Calculated properties

ordered MoSSe0.25Te0.75 [Pm], +0.5% biaxial strain in the (001) plane
functional: r2SCAN+D3(BJ)
calculated smallest direct gap: 1.132 eV

BaSrZrTiO6 [Pmm2]
functional: PBE0
calculated smallest direct gap: 4.907 eV

Cd6TeS2Se3 [C2]
functional: GGA-PBEsol
calculated smallest direct gap: 0.537 eV

Cd2PI [R3m]
functional: PBE+D3(BJ)
calculated smallest direct gap: 0.151 eV

rutile TiO2 [P42/mnm]
functional: HSE06 hybrid DFT
calculated smallest direct gap: 3.385 eV
experimental value: smallest direct gap = 3.2 eV (rutile)

ordered W0.5Mo0.5Se0.75Te1.25 [P3m1]
functional: HSE06@PBE
calculated smallest direct gap: 1.276 eV

rock-salt AgBr [Fm-3m], -1% biaxial strain in the (111) plane
functional: HSE06 hybrid DFT
calculated smallest direct gap: 3.971 eV
experimental value: unstrained AgBr (phase not stated): smallest direct gap = 4.44 eV (4.2 K, exciton peak plus binding energy, optical absorption)

SnHfS4 [P3m1]
functional: HSE06 hybrid DFT
calculated smallest direct gap: 2.560 eV

ordered Hf0.75Zr0.25O2 [P1], +1.5% biaxial strain in the (001) plane
functional: HSE06@PBE
calculated smallest direct gap: 6.233 eV

wurtzite AlN
functional: HSE06 hybrid DFT
calculated smallest direct gap: 5.545 eV
experimental value: band gap = 6.2 eV (wurtzite, 300 K, direct)

GaLaO3 [Imma]
functional: GGA-PBEsol
calculated smallest direct gap: 3.619 eV
experimental value: GaLaO3 (orthorhombic perovskite, Pnma): band gap = 4.4 eV

Li2NbAsO6 [R3], +3% uniaxial strain along [0001]
functional: HSE06@PBE
calculated smallest direct gap: 4.803 eV

GaInO3 [R-3], +0.8% biaxial strain in the (0001) plane
functional: HSE06@PBE
calculated smallest direct gap: 3.407 eV
experimental value: unstrained GaInO3 (β-Ga2O3 type, C2/m): band gap = 3.3 eV (approximate)

PbBr2 [P42/mnm], +1% biaxial strain in the (001) plane, other dimensions held
functional: GGA-PBEsol
calculated smallest direct gap: 2.603 eV
experimental value: unstrained PbBr2 (Pnma): band gap = 4.1 eV (8 K, two-photon excitation spectroscopy)

ordered AlSe0.5S0.5 [P-6m2], -1.5% biaxial strain in the (0001) plane
functional: r2SCAN+rVV10
calculated smallest direct gap: 2.717 eV

WTeSe, nanosheet
functional: HSE03
calculated smallest direct gap: 1.779 eV

Sr2HfZrO6 [P4/mmm]
functional: GW (G0W0 from PBE)
calculated smallest direct gap: 5.370 eV

Ge9Si [I-4m2], -1.2% biaxial strain in the (001) plane
functional: GGA-PBEsol
calculated smallest direct gap: 0.337 eV

SiO2 [P6322], +1.5% biaxial strain in the (11-20) plane, other dimensions held
functional: GGA-PBE
calculated smallest direct gap: 5.409 eV
experimental value: unstrained SiO2 (P42/mnm): optical gap = 8.75 eV (single crystal, 290 K, optical absorption threshold)

ordered W0.5Mo0.5Se2 [P-6m2], +2.4% shear strain between [1-100] and [11-20]
functional: rSCAN
calculated smallest direct gap: 1.416 eV
experimental value: unstrained W0.5Mo0.5Se2 (alloy, P63/mmc): smallest direct gap = 1.56 eV (optical absorption at room temperature)

Ti3SrBa2O9 [Cmmm], -0.5% biaxial strain in the (001) plane
functional: GGA-PBEsol
calculated smallest direct gap: 1.961 eV

cubic PbTiO3 [Pm-3m]
functional: GW (G0W0 from LDA)
calculated smallest direct gap: 2.821 eV

Sn5Mg3O8 [P4mm]
functional: HSEsol
calculated smallest direct gap: 2.304 eV

Nowotny–Juza ZnLiP
functional: GW (G0W0 from PBE)
calculated smallest direct gap: 2.437 eV